Computed values

La4CoFeTi2Ge2N6 (P-4m2), double counting: fixed, bands: pbesol, kelvin: 600
functional: PBEsol+DMFT at 600 K with a fixed double counting, paramagnetic
paramagnetic DMFT band gap: 0.0 eV
DMFT mass enhancement: 1.50
DMFT Sommerfeld coefficient C_el/T per formula unit: 12.9 mJ/(mol K²)
largest long-lived local moment of the paramagnet along a single axis from dynamical mean-field theory: 0.62 Bohr magnetons
maximum instantaneous local moment along a single axis (DMFT): 1.85 Bohr magnetons

ScMgCCl (P63mc), (20-21) surface
functional: r²SCAN
remark: may be polar
surface energy σ: 1.16 J m⁻²

ScIr6Sn (Fm-3m)
functional: r²SCAN
mean atomic volume: 15.2 Å^3/atom

CrNi2Ga2 (P4/nmm)
functional: r²SCAN
site magnetic moment (max.): 2.73 Bohr magnetons
J_s: 0.09 T
abs(P(E_F)): 11 %

AgPt2S3 (P-3m1)
functional: r²SCAN
formation energy per atom: -0.41 eV per atom

beta-Li3PO4 (Pmn2_1)
functional: r²SCAN
formation energy per atom: -2.59 eV per atom
experiment: formation enthalpy = -2096 kJ/mol, or -2.715 eV/atom (powder, 298.15 K, evaluated thermochemical data)

Mn3Co3Si2 (Pn-3m)
functional: r²SCAN
site magnetic moment (max.): 3.02 Bohr magnetons
J_s: 1.06 T
abs(P(E_F)): 100 %
energy by which FM order is favored over the best competing order: -95 meV per magnetic atom

(20-1) BiSbSe3 surface (P2_1/m)
functional: r²SCAN+rVV10
surface energy σ: 0.30 J m⁻²

GdZn3O4 (P2_1/m)
functional: r²SCAN
mean atomic volume: 13.3 Å^3/atom

NiPd2Se (Cmcm), (001) surface, no spin
functional: r²SCAN
surface energy σ: 0.55 J m⁻²

CuRuO4 (Cmcm)
functional: r²SCAN+rVV10
mean atomic volume: 11.0 Å^3/atom

Cu8Cr4Ge7O24 (P2/m)
functional: r²SCAN+U
ρ: 5.97 g/cc
energy relative to competing phases: 72 meV/atom

(011) Na2RuTaO6 surface (P2_1/c)
functional: r²SCAN
ionisation energy: 4.83 eV

(001) Hf2Ti3C4 surface (C2/m)
functional: r²SCAN
work function φ: 3.31 eV

Hf6V2Ge (P-62m)
functional: r²SCAN
magnetic moment: 0.40 μB per atom

Nb4CrMn2Be6 (R-3m), double counting: fixed, bands: r2scan, kelvin: 600
functional: r²SCAN+DMFT at 600 K with a fixed double counting, paramagnetic
paramagnetic DMFT band gap: 0.0 eV
largest long-lived local moment of the paramagnet along a single axis from dynamical mean-field theory: 2.00 Bohr magnetons
maximum instantaneous local moment along a single axis (DMFT): 2.66 Bohr magnetons